First-principles data

[PBEsol] SrCeO3 (space group P3m1), +1.6% biaxial strain in the (0001) plane: calculated Eg = 1.83 eV
[HSE06] Pb₂SnTiO₆ (space group #225): calculated Eg = 4.23 eV
[revTPSS] Ba₂ZrSnO₆ (space group #123), uniaxial strain ε = +2% along [110]: calculated Eg = 3.47 eV [observed: unstrained BaZr0.5Sn0.5O3 (alloy, Pm-3m): band gap 4.2 eV (UV-vis diffuse reflectance at room temperature)]
[HSE06@PBE] LiCa4GaAs4 (space group Cm), +2.4% uniaxial strain along [001], other dimensions held: calculated Eg = 0.80 eV
[PBE] Al₄Te₂SeS (space group #6), +0.5% (100) biaxial strain: calculated Eg = 1.46 eV
[PBE] Co₃PdCu₂ (space group #156): calculated Eg = 0.00 eV
[PBE] cubic CsPbF₃: calculated Eg = 2.96 eV
[PBEsol] IrCu₂Al₃ (space group #65), (001) in-plane biaxial strain of +3.6%, no out-of-plane cell relaxation: calculated Eg = 0.00 eV
[PBE] ZnZrO₃ (space group #161): calculated Eg = 3.56 eV
[HSE03] BAl₃As₄ (space group #38): calculated Eg = 0.99 eV
[PBEsol] Ti₈C₅ (space group #166), (0001) in-plane biaxial strain of +3%, no out-of-plane cell relaxation: calculated Eg = 0.00 eV
[PBE0+D3(BJ)-ATM] 4H-SiC (space group #186), relaxed from P63mc: calculated Eg = 3.90 eV [observed: band gap 3.2 eV (4H, 300 K)]
[HSE06@PBE] rutile GeO2 (space group P42/mnm): calculated Eg = 2.96 eV [observed: band gap 4.68 eV (rutile)]
[GW (G₀W₀@PBE)] Li₂GeTeO₆ (space group #146): calculated Eg = 3.41 eV [observed: band gap 4.65 eV (powder, diffuse reflectance)]
[HSE06@PBE] SiO₂ (space group #9), +1.2% shear, axes [100] and [010]: calculated Eg = 7.43 eV [observed: unstrained SiO2 (quartz, P3121): band gap 9.0 eV (approximate)]
[r2SCAN] Sn₂BiPCl₂, freestanding sheet: calculated Eg = 0.66 eV
[PW91] BaSrZr2O6 (space group Imm2): calculated Eg = 3.38 eV
[r2SCAN+D3(BJ)] Ga₄Se₃S (space group #156), +3.6% shear, axes [112̄0] and [0001]: calculated Eg = 1.45 eV
[HSE06@PBE] CuAu-ordered GaAlN₂, (110) in-plane biaxial strain of -1.5%, no out-of-plane cell relaxation: calculated Eg = 4.19 eV
[PBEsol] InS, freestanding sheet: calculated Eg = 2.01 eV
[r2SCAN] SnAl₂ (space group #58): calculated Eg = 0.00 eV
[HSE06@PBE] hexagonal diamond Si (space group P63/mmc), -1.5% biaxial strain in the (0001) plane: calculated Eg = 0.97 eV [observed: unstrained Si (4-layer polytype, P63/mmc): band gap 1.2 eV (optical transmission)]
[HSE06] GeSi₃ (space group #160), -3% (0001) biaxial strain: calculated Eg = 0.81 eV
[GLLB-SC] InGa₂P₃ (space group #119), +4.5% shear, axes [100] and [001]: calculated Eg = 1.87 eV
[BLYP] TiAlN2 (space group P-4m2): calculated Eg = 0.00 eV
[LDA] Ga₂InN₃ (space group #164) (remark: doubtful: the gap is so narrow that the bands may be crossed or inverted): calculated Eg = 0.08 eV
[LDA] NaCdSb (space group #62), +2.4% (100) biaxial strain: calculated Eg = 0.00 eV
[PBEsol] MgZn₇O₈ (space group #156): calculated Eg = 0.87 eV
[PBEsol] Co₃PdSi₄ (space group #146), under an applied pressure of 12 GPa: calculated Eg = 0.00 eV
[r2SCAN] W₂Te₃S, freestanding sheet, both in-plane lattice constants changed by +3%: calculated Eg = 1.05 eV
[HSE06] ZrTiO₄ (space group #119), +2% (001) biaxial strain: calculated Eg = 3.58 eV [observed: unstrained ZrTiO4 (alloy, Pbcn): band gap 3.65 eV (diffuse reflectance at room temperature)]
[PBE0@PBE] beta-Si₃N₄: calculated Eg = 6.45 eV [observed: Si3N4 (amorphous): band gap 5.0 eV (298 K)]